Fr2AgGaF6 in Fm-3m, -1.5% biaxial strain in the (111) plane by HSE06 -> lattice constant a 8.953 Å, density 6.831 g/cm³, mean distance to the nearest neighbour 2.228 Å, shortest distance from F to its first shell of neighbours 1.916 Å, longest distance from F to its first shell of neighbours 1.916 Å, strain normal to the (111) plane 1.384 %
Mg3Al in Pm-3m by HSE06 -> energy of formation 0.02 eV per atom
SrLa2O4 in Cmcm by PBEsol (remark: without LO-TO splitting) -> top optical phonon 516 cm⁻¹
LaHBr2 in R3m by rVV10 -> mean electron mass 1.63 electron masses
Li2TiN2 in P-3m1 by r2SCAN -> lattice constant a 3.065 Å, lattice constant c 5.372 Å, density 3.411 g/cm³, mean distance to the nearest neighbour 1.991 Å, shortest distance from Ti to its first shell of neighbours 2.104 Å, longest distance from Ti to its first shell of neighbours 2.104 Å
BeHgS2 in R3m by r2SCAN -> calculated band gap 1.20 eV
Zn3SbI3 in Pm by PET-OMAD-S (machine-learned potential) -> shear modulus (Hill average) 11.62 GPa, Young's modulus (Hill average) 29.09 GPa, Poisson's ratio (Hill average) 0.251, longitudinal speed of sound in a polycrystal 2.645 km/s, transverse speed of sound in a polycrystal 1.524 km/s, elastic Debye temperature 156.9 K
IrRhAgGa in F-43m, in the IrRhZnGa lattice by r2SCAN -> mean distance to the nearest neighbour 2.597 Å, mean distance from the Ag site to its 8 nearest neighbours 2.597 Å
Cd2Zn4Se4STe in P1 by AM05 -> hole mass (harmonic mean over directions) 0.246 m_e
Cs3Li3Bi2 in R-3m by MACE-MPA-0 (machine-learned potential) -> shear modulus (Hill average) 3.73 GPa, Young's modulus (Hill average) 10.09 GPa, elastic constant C11 20.53 GPa, elastic constant C12 8.62 GPa, elastic constant C13 7.42 GPa, elastic constant C33 16.32 GPa
Si11C in P3m1 by HSEsol -> calculated band gap 0.00 eV
Pb2Ge2STe3 in R3m by LDA -> hole mass (harmonic mean over directions) 0.392 m_e
NbPt in P4/mmm by r2SCAN -> density of states within about 0.2 eV of the Fermi level 0.548 states/eV per atom, mean Fermi velocity 6.524 10⁵ m/s
Co2NbSi2 in I4/mmm, in the Co2HfSi2 lattice by vdW-DF3-opt2 -> density of states within about 0.2 eV of the Fermi level 0.711 states/eV per atom
ScSeF in C2/m, ε_biax = +1.5% in the (001) plane by rVV10 (remark: without LO-TO splitting) -> top optical phonon 369 cm⁻¹
YLuPAsO8 in I-4m2, in the YLuVAsO8 lattice by PBEsol -> lowest optical phonon at the zone centre (negative if imaginary) 120.9 cm⁻¹, mean electronic relative permittivity 3.505, long-wavelength refractive index (mean over directions) 1.872, birefringence (extraordinary less ordinary index) 0.126
W3Ni2 in C2/m by PBEsol -> lowest optical phonon at the zone centre (negative if imaginary) 97.44 cm⁻¹
Sc2Te3 in P-3m1 by mBEEF -> calculated band gap 0.82 eV
Mg2La in Fd-3m, in the Mg2Y lattice by r2SCAN (remark: doubtful) -> density of states within about 0.2 eV of the Fermi level 0.722 states/eV per atom
In2AlGaSe6 in P1 by PBEsol -> hole mass (harmonic mean over directions) 0.299 m_e, shear modulus (Hill average) 16.12 GPa, Young's modulus (Hill average) 40.75 GPa, highest zone-centre vibration of the computed cell 382.2 cm⁻¹, energy of mixing from InGaSe3 and InAlSe3 in the Cc structure 0.394 meV/atom, Poisson's ratio (Hill average) 0.264
SrPbAlNbO6 in F-43m by PBEsol (remark: doubtful) -> hole mass (harmonic mean over directions) 0.936 m_e
Ti3TaC in Pm-3m by HSE06 -> bulk modulus 180 GPa
CoSi in Immm, shear strain of +1.12% between the [010] and [001] directions by GFN1-xTB (tight binding) (remark: without LO-TO splitting) -> top optical phonon 480 cm⁻¹ [experiment: unstrained CoSi (P213): highest zone-centre phonon = 420 cm⁻¹ (single crystal, infrared reflectivity)]
Mg2SnGeAs4 in I-4 by PBEsol+D3(BJ) (remark: doubtful: it includes the strain energy of another functional's geometry) -> energy of formation -0.20 eV per atom